Simulation summary

With r2SCAN meta-GGA, we obtain for LiIn11(PF6)12 in P-3m1 a cell volume per atom of 14.8 Å³/atom.
With r2SCAN meta-GGA, we obtain for YMgGa in P-62m, #189 a cell volume per atom of 22.4 Å³/atom. When it is measured, the volume is 22.47 Å³/atom (293 K, diffraction).
With r2SCAN meta-GGA, we obtain for ilmenite NaSbO3 in R-3, #148 (without spin polarization) a cell volume per atom of 13.0 Å³/atom. In the lab, NaSbO3 (R-3) shows a volume of 12.92 Å³/atom (diffraction).
Calculations on La3In5O12 in Ia-3d, #230 with HSE06+D3 yield a cell volume per atom of 14.5 Å³/atom.
With r2SCAN meta-GGA, we obtain for Ag2HgSiSe4 in I-42m a cell volume per atom of 25.8 Å³/atom.
Calculations on HfZrRu2H6 in Amm2, #38 with r2SCAN meta-GGA yield a cell volume per atom of 8.7 Å³/atom.
Calculations on AlCl3 in Cmcm with r2SCAN meta-GGA yield a cell volume per atom of 23.9 Å³/atom. When AlCl3 (C2/m) is measured, the volume is 22.09 Å³/atom (diffraction).
With r2SCAN+rVV10, we obtain for SiP in P63/mmc a cell volume per atom of 20.6 Å³/atom. In experiments on SiP (Cmc21), the volume is 20.64 Å³/atom (293 K, diffraction).
Calculations on GaAl2As3 in Cc, #9 with r2SCAN meta-GGA yield a cell volume per atom of 22.9 Å³/atom.
Calculations on BaCu2GeS4 in P3_121, #152 with r2SCAN+rVV10 yield a cell volume per atom of 21.1 Å³/atom. Measurements on BaCu2GeS4 (P31) find a volume of 21.65 Å³/atom (diffraction).
With r2SCAN+rVV10, we obtain for SrPt3Cu2 in P6/mmm, #191 a cell volume per atom of 17.2 Å³/atom.
Calculations on ε-Ag2V4O11 in C2/m with HSE06 hybrid DFT yield a cell volume per atom of 12.3 Å³/atom. Experiment gives it a volume of 12.13 Å³/atom (diffraction).
With r2SCAN meta-GGA, we obtain for Gd2Co7 in R-3m a cell volume per atom of 14.5 Å³/atom. In the lab, it shows a volume of 14.70 Å³/atom (diffraction).
With DFT (PBEsol), we obtain for cuprostibite (Cu2Sb) a cell volume per atom of 15.8 Å³/atom. Experimentally, it has a volume of 16.28 Å³/atom (diffraction).
Calculations on Y4HfN4 in I4/m, #87 with r2SCAN meta-GGA yield a cell volume per atom of 15.7 Å³/atom.
Calculations on LaPt2Al3 in P6/mmm, #191 with r2SCAN meta-GGA yield a cell volume per atom of 18.6 Å³/atom.